crystal, symmetry, system, method, remark, result, measured
CeTaC2, C2/m, -, r2SCAN, -, energy of formation -0.55 eV/atom, -
Cs2CaMgCl6, P-3m1, -, r2SCAN+rVV10, -, density 3.04 g/cm³; energy above competing phases 36 meV/atom; cohesive energy 3.83 eV/atom, -
2H-PbI2, P-3m1, start: r²SCAN, GW (G₀W₀@r2SCAN), -, computed band gap 3.46 eV, "band gap 2.32 eV (298 K, direct)"
YBi2ReO8(001), P-1, -, "G₀W₀@r2SCAN, with the vacuum from r2SCAN", -, ionisation energy by G0W0 8.88 eV; electron affinity by G0W0 5.05 eV, -
ErTmIr2, Fm-3m, -, r2SCAN, 4f moments left out; the magnetic order is undecided, largest atomic moment 0.19 μB; magnetisation 0.00 T; size of the spin polarisation at Fermi level 0.0 %; lead of parallel spins over the best other order -3.5 meV per magnetic atom, -
Zn3As2O6, Pbam, -, "r2SCAN+U, scaled to measurement", -, energy of Mn²⁺'s emission from r2SCAN+U 2.29 eV, -
As-doped (10^17.5 cm⁻³) ZnTe alloyed with 10% CdTe and grown at 500 °C with an anion share of 0.5, -, -, VASP (PBEsol), an upper limit, log10 of the compensating charge per cm³ 12, -
SrMo2N3(001), Cmmm, -, r2SCAN+rVV10, perhaps lowered by a distortion, surface energy 1.13 J/m2, -
PuAl4, Imma, H at an interstitial site (H_{i}), r2SCAN, -, binding energy of one added H atom 0.04 eV; volume that one added H atom takes up 2.2 Å³; change of the cell's net moment with one H atom added 0.12 μB, -
rutile TiO2, P42/mnm, (110) surface, band alignment in G0W0 (on r2SCAN's bands), -, ionisation energy by G0W0 8.16 eV; electron affinity by G0W0 at the most stable face 4.77 eV, "ionisation energy 7.67 eV (single crystal, (110) face, UPS work function plus XPS valence-band edge); TiO2 (rutile, P42/mnm): electron affinity 4 eV (single crystal, vacuum-reduced n-type, derived using Au work function 4.9 eV, Au Schottky barrier height)"
seligmannite (PbCuAsS3), -, -, r2SCAN+rVV10, -, volume 22.4 Å³/atom, volume 22.49 Å³/atom (diffraction)
"HfO2: monoclinic HfO2 with 1 F and 2 H added, and 1 O removed, in charge state +1, structure fad108", -, -, our DFT code (PBEsol), -, energy from the start -0.32 eV, -
PtIrCl8, C222, no spin, r2SCAN+rVV10, -, volume 23.8 Å³/atom, -
ZrNiSiAs, P4/nmm, -, r2SCAN, -, density 6.73 g/cm³; energy above competing phases 153 meV/atom; cohesive energy 5.22 eV/atom; states at Fermi level 0.55 per eV per atom, -
H|Si3|Cl at −2% strain with 19.5×10¹² electrons per cm², -, -, "VASP (PBE, rigid bands)", -, Stark shift of the gap -46 meV, -
C49 HfSi2, -, anion: Si, r2SCAN, -, energy of hydrolysis to SiH4 -2.05 eV per H₂O, -
Cs2ZnO2, I4/mmm, -, r2SCAN, -, density 4.49 g/cm³; energy above competing phases 35 meV/atom; cohesive energy 3.09 eV/atom, -
BaRh2Ge2, I4/mmm, -, PBE, -, density 7.51 g/cm³; energy above competing phases -160 meV/atom; cohesive energy 4.91 eV/atom; states at Fermi level 0.25 per eV per atom, -
BaLaCu2O6, P4/mmm, -, r2SCAN, -, energy of formation -1.90 eV/atom, -
cubic YOF, F-43m, -, r2SCAN, -, density 5.28 g/cm³; energy above competing phases 47 meV/atom; cohesive energy 6.78 eV/atom, YOF (phase not stated): density 5.18 g/cm³
orthorhombic Sr2ScGaO5, -, -, r2SCAN, -, density 4.82 g/cm³; energy above competing phases -29 meV/atom; cohesive energy 5.82 eV/atom, -
Th3WN6, R-3m, -, HSE06, -, computed band gap 0.00 eV, -
"ZrO2: monoclinic ZrO2 with 1 Cl, 1 Nb and 1 O added, and 1 Zr removed, structure c7163e", -, -, our DFT code (PBEsol), -, energy from the start -0.49 eV, -
Ba2CrO5, C2/m, -, r2SCAN, -, net moment 0.00 μB/atom, -
Si-face 3C-SiC(111) with mixed Br/H/OLi termination (1/3 ML each) under −0.5% strain, -, -, PBEsol, counted from the hydrogen-terminated face, added surface stress -0.715 N/m, -
MgPdPt, Pnma, -, r2SCAN, -, computed band gap 0.00 eV, -
Pb2CdI6, P-31m, (10-10) surface, r2SCAN+rVV10, -, surface energy 0.24 J/m2, -
SrPdO2, P4/mmm, (001) surface, r2SCAN, -, surface energy 1.01 J/m2, -
NaCuSe, P4/nmm, neutral Se-site vacancy (V_{Se}), r2SCAN, -, change of the net moment by a vacancy 0.00 μB, -
PaTe, Pm-3m, (110) surface, r2SCAN+rVV10, -, surface energy 1.19 J/m2, -
NdLuO2Se(100), Pnnm, -, r2SCAN, -, surface energy 1.03 J/m2, -
KLiZnO2, C2/m, -, r2SCAN, -, density 3.75 g/cm³; energy above competing phases -29 meV/atom; cohesive energy 3.63 eV/atom, -